ZnNi2Y3 (#123); PBEsol; E_f: -0.35 eV atom⁻¹
ordered MoSe1.8Te0.2 (#8); LDA (remark: doubtful: it includes the strain energy of another functional's geometry); E_f: -0.63 eV atom⁻¹
Zr5NbC5 (C2/m); vdW-DF3-opt2 (remark: doubtful: it includes the strain energy of another functional's geometry); E_f: -0.86 eV atom⁻¹
Hf3ZrW4Ag4 (I4mm); HSE06 (remark: doubtful: it includes the strain energy of another functional's geometry); E_f: 0.00 eV atom⁻¹
Mg2SbAsSe6 (#146); PET-OMAD-S+D3(BJ) (machine-learned potential); E_f: -0.44 eV atom⁻¹
zirconium monosulfide (ZrS) (#129); PET-OMAD-S (machine-learned potential); E_f: -1.63 eV atom⁻¹
HfTaNb (I4mm); PBEsol; E_f: 0.06 eV atom⁻¹
BSi2P (#122); mBEEF; E_f: -0.19 eV atom⁻¹
Ga2SiSe (#122); LDA (remark: doubtful: it includes the strain energy of another functional's geometry); E_f: -0.21 eV atom⁻¹
RhSc4Mg3 (#123); PBEsol; E_f: -0.26 eV atom⁻¹
ordered Hf0.5Zr0.5NbSi (#107); HSE06 (remark: doubtful: it includes the strain energy of another functional's geometry); E_f: -0.83 eV atom⁻¹
Ti4Pd2Si3Ge (Amm2); r2SCAN; E_f: -0.77 eV atom⁻¹
Ag2ZrCl6 (R-3); PET-MAD-S 1.6 (machine-learned potential); E_f: -1.46 eV atom⁻¹
SrPb4S5 (Immm); PBEsol; E_f: -0.88 eV atom⁻¹
Zr5Te3S (Cm); PET-OMat-S (machine-learned potential); E_f: -0.96 eV atom⁻¹
K2SBr5Cl (#107); MS0; E_f: -0.90 eV atom⁻¹
InPt4 (#87); HSE06 (remark: doubtful: it includes the strain energy of another functional's geometry); E_f: -0.36 eV atom⁻¹
Nb2PdS4Se2 (#12); r²SCAN+D3(BJ); E_f: -0.97 eV atom⁻¹
La3AgAl3Ge2 (P-62m); LDA (remark: doubtful: it includes the strain energy of another functional's geometry); E_f: -0.60 eV atom⁻¹
Ni2Co2Fe3Mn3 (#99); PET-OMat-S (machine-learned potential); E_f: 0.02 eV atom⁻¹
Bi2In2Au3 (#12); r²SCAN+D3(BJ)+SOC (remark: doubtful: it includes the strain energy of another functional's geometry); E_f: -0.03 eV atom⁻¹
Ti2HfSi2 (#127); PBEsol; E_f: -0.82 eV atom⁻¹
tungsten tetrachloride (WCl4) (#12); SCAN+rVV10; E_f: -1.04 eV atom⁻¹ [experiment: formation enthalpy -448 kJ/mol (298 K)]
Cu3AsSe4 (Pmn21); SevenNet-0 (machine-learned potential); E_f: -0.15 eV atom⁻¹ [experiment: Cu3AsSe4 (I-42m): formation enthalpy -150 kJ/mol (at 298 K, by electromotive force measurements)]